Q: What does TPSS give for ordered Sn0.125Si0.875 (P-4m2) (in the GeSi7 lattice)?
A: The calculated smallest direct gap is 0.255 eV.

Experiment gives Li2CdSnS4 (orthorhombic, Pmn21) a band gap of 3.26 eV.
Q: What does vdW-DF3-opt2 give for Li2CdSnS4 (I-42m)?
A: The calculated smallest direct gap is 1.743 eV.

Q: What does GW (G₀W₀@PBE) give for LiNO3 (R-3c) (+1.5% uniaxial strain along [1-100])?
A: The calculated smallest direct gap is 7.171 eV.

Task: estimate the HSE06 hybrid DFT result for Mg3BN3 (P4/mmm) (under biaxial strain of +0.75% in the (100) plane).
Answer: calculated smallest direct gap 1.551 eV, energy relative to the unstrained structure 1.132 meV per atom and mean in-plane normal stress in the tension-positive convention 2.477 GPa

Q: What does HSE06 hybrid DFT give for AuAlSe2 (I-42d)?
A: The calculated smallest direct gap is 1.101 eV and the reciprocal of the direction-averaged inverse hole effective mass is 0.309 m0.

As measured, RbGeCl3 (P21/m) has an optical gap of 3.9 eV (powder, UV-visible absorption edge).
Task: estimate the M05 result for RbGeCl3 (R-3).
Answer: calculated smallest direct gap 5.746 eV

Q: What does HSE06 hybrid DFT give for YAuOS (Cmme)?
A: The calculated smallest direct gap is 1.180 eV and the reciprocal of the direction-averaged inverse hole effective mass is 0.338 m0.

Task: estimate the DFT-LDA result for C18H10S4 (P-1) (at 2 GPa).
Answer: calculated smallest direct gap 0.809 eV